DFT results

Within GGA-PBEsol, titanium substituting for cobalt (TiCo) in cubic AlFeCo2 (Fm-3m) (1 in 16) (remark: doubtful) is found to have a ΔE_sub of 0.76 eV. Within LDA, BaRh2Zn (R-3m) (remark: doubtful: it includes the strain energy of another functional's geometry) is found to have an E_f of -0.24 eV atom⁻¹. orthorhombic InRu3Sc2 (Cmmm) was studied in PET-OMAD-S (machine-learned potential) (remark: without LO-TO splitting), where its highest-frequency Γ mode without LO–TO splitting equals 252 cm-1. an orthorhombic CrHf2N3(001) slab (Immm) (4.6 Å film) was studied in HSE (remark: doubtful), where its electronic DOS in a window of about ±0.2 eV centered on the Fermi energy equals 0.265 states/eV per atom and its DOS spin polarization near EF equals 54.91 %. Indium substituting for aluminum (InAl) (next to 3 P and 1 Si) in trigonal AlSiP (P3m1) (1 in 18) was studied in HSE, where its ΔE_sub equals 0.76 eV. Within BEEF-vdW, tetragonal Rh3BSn (P4/mbm) is found to have an electronic DOS in a window of about ±0.2 eV centered on the Fermi energy of 0.319 states/eV per atom. Within HSE, a tetragonal Y3Te2Se(110) slab (I4/mmm) (11.8 Å film) is found to have an electronic DOS in a window of about ±0.2 eV centered on the Fermi energy of 0.394 states/eV per atom. triclinic ordered Cs0.25Rb0.75Hg (P1) was studied in r²SCAN, where its theoretical density equals 5.591 g/cm³, its average nearest-neighbor distance equals 3.379 Å, its lattice parameter a equals 6.992 Å, its b-axis length equals 7.367 Å, its unit-cell edge length c equals 7.477 Å and its mean Cs–neighbor distance (13 nearest neighbors) equals 4.165 Å. Within HSE, the (11-20) surface of HfTi2C2N (P3m1) (4.7 Å film) is found to have an E_vac − EF of 3.68 eV. a trigonal Mo2TaN3(10-10) slab (P-31m) (8.6 Å film) was studied in r²SCAN, where its electronic DOS in a window of about ±0.2 eV centered on the Fermi energy equals 0.494 states/eV per atom. monoclinic SnZrSe4 (C2/m) was studied in WC, where its electronic DOS in a window of about ±0.2 eV centered on the Fermi energy equals 0.272 states/eV per atom. Within r²SCAN, a neutral silver-on-zinc antisite defect (AgZn) in rhombohedral AlZnAg2Sc4 (R-3m) (32-atom cell, from the pure elements) is found to have a formation energy of 0.19 eV. Tin substituting for indium (SnIn) (site 1 of 2) in rhombohedral InScO3 (R3) (1 in 8) was studied in optB86b-vdW, where its calculated width of the largest electronic gap close to EF equals 2.756 eV and its calculated energy gap between occupied and unoccupied states equals 0.000 eV. Selenium substituting for oxygen (SeO) in hexagonal InY3O (P63/mmc) (1 in 6) was studied in GGA-PBEsol, where its ΔE_sub equals 4.36 eV. C substituting for Zn in Zn2SiO4 (I-42d) (1 in 8) was studied in PET-OMat-S+D3(BJ) (machine-learned potential), where its ΔE_sub equals 6.64 eV. Within rev-vdW-DF2, the (100) surface of InGaPSb (Pmm2) (14.7 Å film) (remark: doubtful: it includes the strain energy of another functional's geometry) is found to have an E_surf of 0.43 J/m². Antimony substituting for silicon (SbSi) (6-fold site) in trigonal TaTiSi (P31m) (1 in 9) was studied in LDA (remark: doubtful: the average over energy may be far from the value at the Fermi level itself, and can even change the other way), where its electronic DOS in a window of about ±0.4 eV centered on the Fermi energy equals 0.795 states/eV per atom. Within GGA-PBEsol, titanium substituting for vanadium (Ti_V) (site 1 of 2) in orthorhombic Mo4V3Ta (Pmmm) (1 in 12) is found to have an electronic DOS in a window of about ±0.4 eV centered on the Fermi energy of 0.865 states/eV per atom. a monoclinic ordered Hg0.4Zn0.6Te(010) slab (Cm) (4.4 Å film) was studied in LDA (remark: doubtful: it includes the strain energy of another functional's geometry), where its E_surf equals 0.28 J/m². In the lab, HfO2 (P21/c) shows a volume of 11.53 Å³/atom (diffraction). rutile HfO2 (P42/mnm) was studied in SevenNet-l3i5 (machine-learned potential), where its V/N equals 12.7 Å³ per atom. Within mTASK, lead substituting for aluminum (PbAl) in B3 AlAs (1 in 27) (remark: doubtful: the moment doesn't fit the electron count, so bands are partly filled on this k-mesh) is found to have a M_tot per cell of 0.716 μB and a maximum site-projected spin moment of 0.085 μB. YCu4 (I4/mmm) was studied in r²SCAN, where its electronic DOS in a window of about ±0.4 eV centered on the Fermi energy equals 0.427 states/eV per atom. A neutral aluminum-on-copper antisite defect (AlCu) in theta-CuAl2 (I4/mcm) (24-atom cell, Al-rich) was studied in LDA (remark: doubtful: it includes the strain energy of another functional's geometry), where its formation energy equals 0.25 eV. Within rev-vdW-DF2, In2S5 (C2/m) (remark: doubtful) is found to have a harmonic average of the effective mass of holes over crystal directions of 1.255 mₑ.